Formula	Symmetry	System	Method	Remark	Result	experimental value
Ca2NiWO6	#14	calculated at 300 K	r2SCAN+U	-	κ_lat 5.1 W/mK; isotopically pure lattice thermal conductivity 5.1 W/mK; phonon thermal conductivity κ_ph in grains of size 100 nm 3.7 W/mK; lattice thermal diffusivity (D_lat) 1.8 mm²/s; constant-volume heat capacity 2.81 MJ/(m³ K); anharmonic linewidth/frequency (heat-capacity-weighted, %) 2.1	-
Cr2VMoO6	#146	calculated at 600 K	r2SCAN+U	-	κ_lat 7.7 W/mK; isotopically pure lattice thermal conductivity 7.8 W/mK; phonon thermal conductivity κ_ph in grains of size 100 nm 5.5 W/mK; lattice thermal diffusivity (D_lat) 2.1 mm²/s; constant-volume heat capacity 3.68 MJ/(m³ K); anharmonic linewidth/frequency (heat-capacity-weighted, %) 2.2	-
BaMgO2	Cmcm	at 300 K	r2SCAN	-	phonon thermal conductivity along the a axis 8.2 W/mK; b-direction phonon thermal conductivity k_ph 5.1 W/mK; lattice thermal conductivity κ_l in the c direction 7.0 W/mK	-
InP2S6	R3	at 600 K	r2SCAN+rVV10	metallic, and in good metals electrons carry most of the heat; the lattice part leaves out scattering by electrons, so may be too high	κ_lat 1.2 W/mK; isotopically pure lattice thermal conductivity 1.2 W/mK; phonon thermal conductivity κ_ph in grains of size 100 nm 0.99 W/mK; lattice thermal diffusivity (D_lat) 0.71 mm²/s; constant-volume heat capacity 1.75 MJ/(m³ K); anharmonic linewidth/frequency (heat-capacity-weighted, %) 5.6	-
CsGdMnSe3	#63	calculated at 300 K	r2SCAN+rVV10	-	κ_lat 1.5 W/mK; isotopically pure lattice thermal conductivity 1.5 W/mK; phonon thermal conductivity κ_ph in grains of size 100 nm 1.2 W/mK; lattice thermal diffusivity (D_lat) 1.1 mm²/s; constant-volume heat capacity 1.31 MJ/(m³ K); anharmonic linewidth/frequency (heat-capacity-weighted, %) 1.8	-
Ag3TaSe2S2	#35	calculated at 300 K	r2SCAN+rVV10	-	κ_lat 1.4 W/mK; isotopically pure lattice thermal conductivity 1.4 W/mK; phonon thermal conductivity κ_ph in grains of size 100 nm 0.94 W/mK; lattice thermal diffusivity (D_lat) 1.0 mm²/s; constant-volume heat capacity 1.38 MJ/(m³ K); anharmonic linewidth/frequency (heat-capacity-weighted, %) 3.4	-
TlCuZrSe3	Cmcm	at 300 K	r2SCAN	-	κ_lat 1.1 W/mK; isotopically pure lattice thermal conductivity 1.1 W/mK; phonon thermal conductivity κ_ph in grains of size 100 nm 0.97 W/mK; lattice thermal diffusivity (D_lat) 0.64 mm²/s; constant-volume heat capacity 1.66 MJ/(m³ K); anharmonic linewidth/frequency (heat-capacity-weighted, %) 5.4	thermal conductivity 1.15 W/(m K) (295 K)
CaMgGe	#62	calculated at 600 K	r2SCAN	-	κ_lat 2.3 W/mK; isotopically pure lattice thermal conductivity 2.3 W/mK; phonon thermal conductivity κ_ph in grains of size 100 nm 1.9 W/mK; lattice thermal diffusivity (D_lat) 1.3 mm²/s; constant-volume heat capacity 1.76 MJ/(m³ K); anharmonic linewidth/frequency (heat-capacity-weighted, %) 2.6	-
Ta2O5	#63	calculated at 600 K	r2SCAN	-	κ_lat 3.4 W/mK; isotopically pure lattice thermal conductivity 3.5 W/mK; phonon thermal conductivity κ_ph in grains of size 100 nm 2.8 W/mK; lattice thermal diffusivity (D_lat) 1.3 mm²/s; constant-volume heat capacity 2.69 MJ/(m³ K); anharmonic linewidth/frequency (heat-capacity-weighted, %) 5.9	-
Ti(AsO4)F	#15	calculated at 300 K	r2SCAN	-	κ_lat 5.7 W/mK; isotopically pure lattice thermal conductivity 5.7 W/mK; phonon thermal conductivity κ_ph in grains of size 100 nm 4.4 W/mK; lattice thermal diffusivity (D_lat) 2.4 mm²/s; constant-volume heat capacity 2.36 MJ/(m³ K); anharmonic linewidth/frequency (heat-capacity-weighted, %) 2.4	-
Sr6CdHf(BO3)6	#148	calculated at 600 K	r2SCAN	-	κ_lat 1.1 W/mK; isotopically pure lattice thermal conductivity 1.1 W/mK; phonon thermal conductivity κ_ph in grains of size 100 nm 1.0 W/mK; lattice thermal diffusivity (D_lat) 0.37 mm²/s; constant-volume heat capacity 2.86 MJ/(m³ K); anharmonic linewidth/frequency (heat-capacity-weighted, %) 7.9	-
CuPtGaO4	Imma	at 300 K	r2SCAN	-	κ_lat 7.3 W/mK; isotopically pure lattice thermal conductivity 7.3 W/mK; phonon thermal conductivity κ_ph in grains of size 100 nm 4.6 W/mK; lattice thermal diffusivity (D_lat) 2.5 mm²/s; constant-volume heat capacity 2.90 MJ/(m³ K); anharmonic linewidth/frequency (heat-capacity-weighted, %) 2.3	-
MgWO4	#15	calculated at 300 K	r2SCAN+rVV10	-	κ_lat 5.2 W/mK; isotopically pure lattice thermal conductivity 5.2 W/mK; phonon thermal conductivity κ_ph in grains of size 100 nm 3.8 W/mK; lattice thermal diffusivity (D_lat) 2.0 mm²/s; constant-volume heat capacity 2.56 MJ/(m³ K); anharmonic linewidth/frequency (heat-capacity-weighted, %) 2.8	-
TaAs	I41md	at 300 K	r2SCAN	metallic, and in good metals electrons carry most of the heat; the lattice part leaves out scattering by electrons, so may be too high	κ_lat 33 W/mK; isotopically pure lattice thermal conductivity 33 W/mK; phonon thermal conductivity κ_ph in grains of size 100 nm 15 W/mK; lattice thermal diffusivity (D_lat) 15 mm²/s; constant-volume heat capacity 2.22 MJ/(m³ K); anharmonic linewidth/frequency (heat-capacity-weighted, %) 0.28	-
CaSF	#64	calculated at 600 K	r2SCAN	-	κ_lat 2.0 W/mK; isotopically pure lattice thermal conductivity 2.0 W/mK; phonon thermal conductivity κ_ph in grains of size 100 nm 1.8 W/mK; lattice thermal diffusivity (D_lat) 0.84 mm²/s; constant-volume heat capacity 2.34 MJ/(m³ K); anharmonic linewidth/frequency (heat-capacity-weighted, %) 6.5	-
MgTiNi2Sb2	I-42d	at 600 K	r2SCAN	-	κ_lat 5.1 W/mK; isotopically pure lattice thermal conductivity 5.2 W/mK; phonon thermal conductivity κ_ph in grains of size 100 nm 3.7 W/mK; lattice thermal diffusivity (D_lat) 2.2 mm²/s; constant-volume heat capacity 2.30 MJ/(m³ K); anharmonic linewidth/frequency (heat-capacity-weighted, %) 1.3	-